[MACE-MPA-0+D3(BJ) (machine-learned potential)] Ag2Au2TeSe in Cmm2: E_f = 0.02 eV per atom
[DFT-r2SCAN] AgHg2GaS4 in I-42m: frequency of the lowest Γ-point optical mode (negative values denote imaginary frequencies) = 24.13 cm-1
[BLYP] 2H-YCuO2 in P6_3/mmc, +0.5% biaxial strain in the (0001) plane: strain energy Es = 0.277 meV per atom, mean in-plane stress σ∥ (positive = tensile) = 0.894 GPa
[PET-OMat-S+D3(BJ) (machine-learned potential)] K2Li2MgZnTe4 in Cm: isotropic aggregate VS = 1.925 km s⁻¹, Debye temperature ΘD from the average sound velocity = 206.7 K
[BEEF-vdW] MgAu2SnSSe3 in Cm: V/N = 27.7 Å^3/atom
[SOGGA] BaNb2O6 in C2/m: theoretical direct band gap = 3.534 eV; vs expt.: BaNb2O6 (C2221): band gap 3.77 eV (powder, diffuse reflectance)
[DFT-r2SCAN] CdBe4S2Se3 in Imm2, -1.5% uniaxial strain along [010]: V/N = 17.8 Å^3/atom
[DFT-r2SCAN] RuPtAl2 in P4/mmm: near-Fermi-level density of states (DOS, window half-width ≈ 0.2 eV) = 0.157 states/eV per atom, average Fermi velocity = 8.136 10⁵ m/s
[DFT-HSE06] AgCu2SbTe4 in I-42m: E_f = -0.16 eV per atom
[HSE06+BSE] CaMg2P2O8 in P-3: lowest direct exciton binding energy = 1.135 eV, energy of the first bright exciton = 5.673 eV, refractive index n at 589 nm with electron-hole interaction = 1.643
[DFT-PBEsol] PtIn in R-3m: near-Fermi-level density of states (DOS, window half-width ≈ 0.4 eV) = 0.376 states/eV per atom
[DFT-r2SCAN] Ga5P4Sb in I-4m2: E_f = -0.42 eV per atom
[DFT-HSE06] HfS2 in I4/m: theoretical direct band gap = 2.183 eV
[DFT-r2SCAN] 2H delafossite AgAlO2, +3.38% shear strain between [11-20] and [0001]: mean distance to the closest neighbouring atom = 1.965 Å, shortest Al–X distance (X in the first shell) = 1.916 Å, d_max from Al to its first coordination shell = 1.918 Å
[DFT-r2SCAN] LaPtGe3 in I4mm: a-axis length = 4.538 Å, unit cell dimension c = 9.858 Å, density = 9.027 g/cm^3, mean distance to the closest neighbouring atom = 2.641 Å
[DFT-HSE06] HfTiB4 in Pmmm (remark: without LO-TO splitting): highest Γ-point phonon frequency = 928 cm-1
[DFT (LDA)] Ta4C3O in Pm-3m (remark: doubtful: it includes the strain energy of another functional's geometry): mixing energy relative to TaC and TaO in the Fm-3m structure = -46.81 meV per atom
[r2SCAN+rVV10] FeTaCSe2 in P3m1: E_f = -0.41 eV per atom
[DFT-PBEsol] SbVO4 in I4_1/amd: frequency of the lowest Γ-point optical mode (negative values denote imaginary frequencies) = -120.0 cm-1
[DFT-PBEsol] ZnIn2Se4 in P-42m, +2% biaxial strain in the (001) plane (remark: without LO-TO splitting): highest Γ-point phonon frequency = 206 cm-1
[DFT-r2SCAN] LiNi2P2 in I4/mmm: near-Fermi-level density of states (DOS, window half-width ≈ 0.2 eV) = 0.482 states/eV per atom
[PET-OMat-S (machine-learned potential)] CaNi2SiAs in I4mm: single-crystal elastic constant C44 = 59.40 GPa, Hill-averaged Poisson ratio = 0.279, speed of sound (longitudinal, polycrystalline) = 5.510 km s⁻¹, isotropic aggregate VS = 3.050 km s⁻¹, Debye temperature ΘD from the average sound velocity = 402.6 K
[DFT-PBEsol] VMoSi in Ima2: near-Fermi-level density of states (DOS, window half-width ≈ 0.2 eV) = 0.929 states/eV per atom, Hill-averaged shear modulus GH = 119.6 GPa, VRH-averaged elastic modulus E = 305.8 GPa, unscreened plasma energy averaged over polarisation directions = 3.829 eV, ρ × λ (directional average) = 10.48 10⁻¹⁶ Ω m², Hill-averaged Poisson ratio = 0.278
[AK13] Cs2Ca2SbBi in P4mm (remark: doubtful): electron effective mass = 2.17 m0